K5Co2Fe3O10 [I-4] / r²SCAN+U / magnetic moment 0.10 Bohr magnetons per atom
tetragonal ordered K₀.₄Na₂.₆Bi [I4/mmm] / r²SCAN+rVV10 / volume 28.2 Å³/atom
rhombohedral KYS₂ [R3̄m] / r²SCAN+rVV10 / reaction energy for loss of solid sulfur 4.21 eV per S atom / weight loss as sulfur in the first decomposition step 16.7 %
hexagonal BaCa₂ [P6₃/mmc] / r²SCAN / volume 53.2 Å³/atom
Cs2Si2Se5 [I-42m] / HSEsol / E_f -0.94 eV atom⁻¹
rhombohedral AgSbTe₂ / r²SCAN+rVV10 / volume 27.9 Å³/atom; vs measured: AgSbTe2 (P4/mmm): volume 27.91 Å³/atom (293 K, diffraction)
rhombohedral HfVF₆ [R3̄] / r²SCAN / bulk modulus 7 GPa
cubic Ra₂LaOsO₆ [Fm3̄m] / HSE / largest local moment 1.43 Bohr magnetons / spontaneous magnetization 0.00 T / magnetic energy difference ΔE = E_other − E_FM (lowest-energy other order) -38 meV per magnetic atom
monoclinic Li₂Co₃MnO₆ [C2/m] / r²SCAN+U / largest local moment 2.93 Bohr magnetons / spontaneous magnetization 1.30 T / magnetic energy difference ΔE = E_other − E_FM (lowest-energy other order) 6.6 meV per magnetic atom
hexagonal PbBr₂ [P6₃/m] / r²SCAN / calculated bandgap 3.23 eV; vs measured: PbBr2 (Pnma): optical gap 3.97 eV (8 K, polarized reflectance)
Y2Rh3Ge [R-3m] / r²SCAN / E_f -0.93 eV atom⁻¹
monoclinic InI₃ [P2₁/c] / r²SCAN+rVV10 / theoretical density 4.79 g/cm^3 / energy above the convex hull of competing phases 33 meV per atom / atomisation energy per atom 2.33 eV atom⁻¹; vs measured: density 4.69 g/cm³ (monoclinic, 298 K), cohesive energy 2.06 eV per atom (heats of formation)
orthorhombic CoMnGaO₄ [Imma] / r²SCAN+U+rVV10 / E_f -1.87 eV atom⁻¹
KLiV2O6 [C2/c] / r²SCAN / E_f -2.54 eV atom⁻¹
orthorhombic MnOCl₂ [Immm] / r²SCAN+rVV10 / theoretical density 3.47 g/cm^3 / energy above the convex hull of competing phases 170 meV per atom / atomisation energy per atom 3.58 eV atom⁻¹
cubic Fe₂SiS₄ [Fd3̄m], treated as non-magnetic / r²SCAN / theoretical density 4.17 g/cm^3 / atomisation energy per atom 4.08 eV atom⁻¹
hexagonal SrCrO₄ [P6₂22] / r²SCAN / volume 18.4 Å³/atom; vs measured: SrCrO4 (P21/c): volume 14.26 Å³/atom (diffraction)
cubic ZrCu₄Cd [F4̄3m] / the RPA on formation and cohesion (on PBEsol's orbitals) / atomisation energy per atom within the random phase approximation (RPA) 3.49 eV atom⁻¹
tetragonal Ag₂MnI₄ [I4̄2m] / r²SCAN+U / E_f -0.53 eV atom⁻¹
monoclinic Tm(OH)₂Cl [P2₁/m] / GGA-PBE (remark: 4f levels left out) / calculated bandgap 4.77 eV
TaRuSi [Ima2] / GGA-PBE / volume 14.8 Å³/atom
triclinic LiMn₂F₅ [P1̄] / GGA-PBE / theoretical density 3.51 g/cm^3 / energy above the convex hull of competing phases 36 meV per atom / atomisation energy per atom 4.35 eV atom⁻¹
palmierite-type Ba₃Nb₂O₈ / r²SCAN / elastic shear modulus 27 GPa / Young modulus 73 GPa
tetragonal ScCoC [P4₂/mmc] / r²SCAN / E_f -0.38 eV atom⁻¹